Compound	Space group	System	Functional	Remark	Result	observed
MgLi<sub>2</sub>O<sub>2</sub>	#164	-	MACE-MPA-0+D3(BJ) (machine-learned potential)	-	volume 8.5 Å^3/atom	-
2H-Si<sub>0.5</sub>Ge<sub>0.5</sub>	-	+1.2% biaxial strain in the (0001) plane	DFT (r2SCAN)	-	a 3.950 Å; cell parameter along the c axis 6.433 Å; theoretical density 3.848 g/cm³; nearest-neighbor distance averaged over all atoms 2.416 Å; shortest bond length from Ge to its first coordination sphere 2.416 Å; distance from germanium to the furthest atom in its first coordination sphere 2.417 Å	-
CsCl-type ZrRu	-	-1.5% biaxial strain in the (001) plane	DFT (r2SCAN)	without LO-TO splitting	highest optical phonon frequency at Γ 196 cm^-1	-
cubic BaCl2	Fm-3m	at 4 GPa	DFT-PBEsol	-	volume 28.8 Å^3/atom	BaCl2 (Fm-3m) at ambient pressure: volume = 32.95 Å³/atom (diffraction)
ordered SrTe<sub>0.25</sub>Se<sub>0.75</sub>	#221	-	DFT-PBEsol	-	volume 31.5 Å^3/atom	-
CaCrSe4	I41/amd	-	RPBE	doubtful: it includes the strain energy of another functional's geometry	E<sub>f</sub> -0.57 eV/atom	-
hexagonal NbB<sub>2</sub>	-	-2% uniaxial strain along [11-20]	DFT (r2SCAN)	-	mean density of states in a window of roughly ±0.2 eV centred on E<sub>F</sub> 0.338 states/eV per atom; avg. Fermi velocity v<sub>F</sub> 8.482 10⁵ m/s; ħω_p (directional average) 8.796 eV; ρ<sub>0λ</sub> averaged over transport directions 5.897 10⁻¹⁶ Ω m²; E<sub>strain</sub> 6.294 meV/atom; uniaxial normal stress (compression negative) -11.07 GPa	-
AuCuIn	#216	-	DFT-PBEsol	without LO-TO splitting	highest optical phonon frequency at Γ 159 cm^-1	-
B<sub>4</sub>PAsSb<sub>2</sub>	#121	-	DFT-PBEsol	-	a 4.929 Å; cell parameter along the c axis 9.937 Å; theoretical density 5.401 g/cm³; nearest-neighbor distance averaged over all atoms 2.070 Å	-
YGaN<sub>2</sub>	#115	-	DFT-PBEsol	-	volume 14.4 Å^3/atom	-
ordered Sc<sub>0.75</sub>Al<sub>0.25</sub>N	#166	-	DFT-PBEsol	without LO-TO splitting	highest optical phonon frequency at Γ 695 cm^-1	-
MgBe<sub>2</sub>N<sub>2</sub>	#164	+0.5% uniaxial strain along [0001]	GW (G0W0@PBE)	-	calculated band gap 5.59 eV	-
CsSnAs	#186	-	DFT-PBEsol	-	elastic constant C<sub>13</sub> 15.93 GPa; elastic constant C<sub>33</sub> 44.52 GPa; elastic constant C<sub>44</sub> 17.88 GPa; VRH Poisson's ratio 0.250; v<sub>L</sub> (polycrystal) 3.045 km s⁻¹; polycrystalline transverse sound velocity 1.757 km s⁻¹	-
CsCl-type PdMg	Pm-3m	-	DFT-PBEsol	-	volume 15.6 Å^3/atom	volume = 15.19 Å³/atom (diffraction)
C	Fd-3m	at 4 GPa	PET-OMat-S (machine-learned potential)	-	volume 5.7 Å^3/atom	C (Fd-3m) at ambient pressure: volume = 5.67 Å³/atom (313 K, diffraction)
ZrTaC<sub>2</sub>	#123	-	PET-OMAD-S (machine-learned potential)	-	polycrystalline transverse sound velocity 3.922 km s⁻¹; Debye temperature (elastic) 570.5 K	-
fluorite CdF<sub>2</sub>	-	-	DFT-PBEsol	-	directionally averaged hole effective mass (harmonic mean) 2.744 m_e	-
BaAlGa	P-6m2	-	DFT-PBE	-	volume 30.5 Å^3/atom	-
rock-salt ZrC	-	at 6 GPa	DFT-PBE	-	mean density of states in a window of roughly ±0.2 eV centred on E<sub>F</sub> 0.151 states/eV per atom; avg. Fermi velocity v<sub>F</sub> 5.641 10⁵ m/s; modulus of rigidity (Hill average) 173.8 GPa; Young's modulus (Voigt–Reuss–Hill average) 422.3 GPa; elastic constant C<sub>11</sub> 515.0 GPa; elastic constant C<sub>12</sub> 113.0 GPa	ZrC (Fm-3m) at ambient pressure: shear modulus = 173 GPa (298 K), Young's modulus = 390 GPa (293 K), C11 = 472 GPa (single crystal, 298 K, carbon-deficient, ZrC0.89 to ZrC0.94); ZrC (rock salt, Fm-3m) at ambient pressure: C12 = 98.7 GPa (single crystal)
antiperovskite Sc<sub>3</sub>InC	#221	-	PET-OMAD-S (machine-learned potential)	-	volume 18.3 Å^3/atom	-
zinc-blende ZnSe	F-43m	at 1 GPa	PET-OMAD-S (machine-learned potential)	-	v<sub>L</sub> (polycrystal) 4.370 km s⁻¹; polycrystalline transverse sound velocity 2.258 km s⁻¹; Debye temperature (elastic) 268.5 K	ZnSe (F-43m) at ambient pressure: longitudinal speed of sound = 4.37 km/s, transverse speed of sound = 2.46 km/s, Debye temperature = 276 K (calorimetric, T→0 limit from published cryogenic heat capacities)
ordered Sr<sub>0.5</sub>Ca<sub>0.5</sub>Mg<sub>2</sub>Sb<sub>2</sub>	#12	-	WC	doubtful: it includes the strain energy of another functional's geometry	mixing energy relative to CaMg<sub>2</sub>Sb<sub>2</sub> and SrMg<sub>2</sub>Sb<sub>2</sub> in the P-3m1 structure 3.818 meV/atom	-
Tl3TaS4	I-43m	-	DFT-PBEsol	-	E<sub>f</sub> -0.63 eV/atom	-
WVC2	R3m	-	MACE-MPA-0 (machine-learned potential)	-	volume 11.8 Å^3/atom	-
cubic BaF<sub>2</sub>	#225	-	optB88-vdW	-	volume 20.5 Å^3/atom	volume = 19.86 Å³/atom (diffraction)
AgSb	#187	-	DFT (r2SCAN)	without LO-TO splitting	highest optical phonon frequency at Γ 117 cm^-1	-
Sr<sub>2</sub>PI	#166	on the lattice of Ca2PI	GLLB-SC	-	calculated band gap 2.41 eV	-
tetragonal MgH<sub>2</sub>	-	+4.5% shear strain between [001] and [100]	DFT-PBEsol	-	v<sub>L</sub> (polycrystal) 8.067 km s⁻¹; polycrystalline transverse sound velocity 4.713 km s⁻¹; Debye temperature (elastic) 721.8 K	-
HfVGe2	P4/mmm	-	DFT-PBEsol	not the ground state	bulk modulus 118 GPa	-
rock-salt LaTe	Fm-3m	-4.5% biaxial strain in the (111) plane, other dimensions held	DFT-PBEsol	-	nearest-neighbor distance averaged over all atoms 3.100 Å; shortest bond length from La to its first coordination sphere 3.100 Å; distance from lanthanum to the furthest atom in its first coordination sphere 3.100 Å	-
wurtzite ZnO	-	+2.25% biaxial strain in the (0001) plane, other dimensions held	DFT (LDA)	-	directionally averaged hole effective mass (harmonic mean) 0.483 m_e; E<sub>strain</sub> 12.97 meV/atom; ⟨σ<sub>∥</sub>⟩ (tension positive) 7.788 GPa	unstrained ZnO (wurtzite, P63mc): hole mass = 0.59 m_e (single value)
HfMoSi	#156	-	DFT-PBE	-	E<sub>f</sub> -0.09 eV/atom	-